Computed values

Compound, Space group, Case, experimental value, Functional, Remark, Calculated energy gap [eV]
Fe4Rh5Zn, P4/mmm, -, -, r2SCAN+rVV10, -, 0.00
RhCu5, "C2/m, no. 12", "(010) facet, film thickness 5.4 Å", -, r2SCAN+SOC, -, 0.00
Ca4BiTe2Br, "I4/mmm, no. 139", "(100) facet, film thickness 12.5 Å", -, HSE06, -, 1.97
Fe5B2, "Cmmm, no. 65", -, -, HSE06, -, 0.00
NaCl-type cadmium telluride, -, -, "CdTe (cubic, F-43m): band gap = 1.45 eV", LDA, -, 0.00
tantalum disulfide (TaS2), "P42/mnm, no. 136", -, -, HISS, -, 0.00
germanium (Ge), "P42/mnm, no. 136", "(101) facet, d_slab = 9.7 Å, hydrogen termination", -, TASK, -, 2.27
Au6In2Sn, "C2/m, no. 12", "(100) facet, film thickness 8.7 Å", -, BEEF-vdW, -, 0.00
Nb6Cr7, "R-3m, no. 166", "(10-11) facet, film thickness 12.5 Å", -, HISS, -, 0.00
CoPdNi, "C2/m, no. 12", "(100) facet, film thickness 21.3 Å", -, PBEsol, -, 0.00
ordered In0.75Ga0.25Se, "Cm, no. 8", -, -, HSE06+D3(BJ), -, 1.25
LiMgPdSn, "F-43m, no. 216", "(110) facet, film thickness 6.8 Å", -, LDA, -, 0.00
Pb4SnS5, I4/m, -, "Pb0.8Sn0.2S (alloy, Pnma): band gap = 1.22 eV (295 K, diffuse reflectance)", HISS, -, 0.68
Sc4Au3In, "C2/m, no. 12", -, -, r2SCAN, -, 0.00
HfZrS4, C2/m, -, -, HISS, -, 2.10
ScAl2, "P6/mmm, no. 191", "(11-20) facet, film thickness 6.7 Å", "bulk ScAl2 (C15 (Cu2Mg type), Fd-3m): band gap = 0 eV (a metal, no gap)", HSE06, -, 0.00
MnSbS2Cl, "Pnma, no. 62", "(010) facet, film thickness 3.8 Å", -, sX-LDA, not the ground state, 2.78
Hf5Zn, "Cmmm, no. 65", "(010) facet, film thickness 19.4 Å", -, HSE06, -, 0.00
La2LuScO6, "P-6m2, no. 187", -, -, HSE06, -, 4.89
LiMoOsAl, "F-43m, no. 216", "(110) facet, film thickness 8.5 Å", -, HSE06, -, 0.00
TaW2Mo, "F-43m, no. 216", -, -, HSE06, -, 0.00
TaNbSn, "I4mm, no. 107", "(100) facet, film thickness 8.8 Å", -, HSE06, -, 0.00
Sr2CaV2O8, "Cm, no. 8", -, -, r2SCAN, -, 3.95
Ga2SSe2, "Cm, no. 8", "(010) facet, film thickness 11.3 Å", -, optPBE-vdW, -, 1.74
Co2AgSn4, R-3m, "(10-11) surface, 10.7 Å film", -, HISS, -, 0.00
Co2GaGe, Fm-3m, -, -, HSE12s, -, 0.00
Sc4Rh2Ga, "R-3m, no. 166", "(0001) facet, film thickness 21.8 Å", -, HSE06, -, 0.00
hafnium triselenide (HfSe3), "P21/m, no. 11", -, "optical gap = 1.02 eV (ZrSe3 type, diffuse reflectance spectroscopy)", r2SCAN, -, 0.59
NaCdAs, "Pnma, no. 62", -, -, HSE06, -, 0.26
Ni8Cu3, "C2/m, no. 12", -, -, HSE06, -, 0.00
ReWCr10, P-1, -, -, r2SCAN, -, 0.00
V2TiMoO8, "Cmm2, no. 35", -, -, PBEsol, -, 0.00